Computed values

## MnP₃O₉ (space group P-1, No. 2)
r2SCAN+U results
volume: 12.5 Å³ per atom
experiment: MnP3O9 (Pccn): volume = 12.66 Å³/atom (diffraction)

## GdAuGe (space group P63mc)
DFT-r2SCAN results
formation energy: -0.88 eV per atom